First-principles data

fcc palladium
functional: DFT (LDA)
mean atomic volume: 14.2 Å³ per atom
experiment: volume 14.75 Å³/atom (diffraction)

spinel iron(II) chromite
functional: PBE+U
bulk modulus B_0: 171 GPa
experiment: bulk modulus 203.7 GPa (298 K, adiabatic)

pyrochlore neodymium zirconate
functional: DFT-HSE06
remark: 4f levels left out
computed bandgap: 5.20 eV

defect chalcopyrite In2HgTe4
functional: r²SCAN, corrected for spin-orbit coupling
E_f: -0.41 eV atom⁻¹

SnF4 (tin tetrafluoride) in I4/mmm
functional: r²SCAN+rVV10
computed direct gap E_g^dir: 4.40 eV

orthorhombic yttrium orthoferrite in Pnma
functional: r²SCAN+U
computed direct gap E_g^dir: 2.69 eV
experiment: band gap 2.6 eV

rock-salt MgS in Fm-3m
functional: HSEsol
mean atomic volume: 17.2 Å³ per atom
experiment: volume 17.61 Å³/atom (diffraction)

HgCdSBr in Cmmm
functional: HSE06+D3
E_f: -0.28 eV atom⁻¹

LiV3O8 (lithium trivanadate) in P2_1/m
functional: vdW-DF2
mean atomic volume: 11.9 Å³ per atom
experiment: volume 11.48 Å³/atom (diffraction)

rocksalt rubidium iodide in Fm-3m
functional: HSEsol
mean atomic volume: 48.7 Å³ per atom
experiment: volume 49.47 Å³/atom (diffraction)

Ca4GdO(BO3)3 in Cm
functional: DFT-PBEsol
remark: in its own antiferromagnetic order
net magnetic moment μ: 0.00 μ_B/atom

hambergite (Be2BO4H)
functional: B3LYP
E_f: -2.62 eV atom⁻¹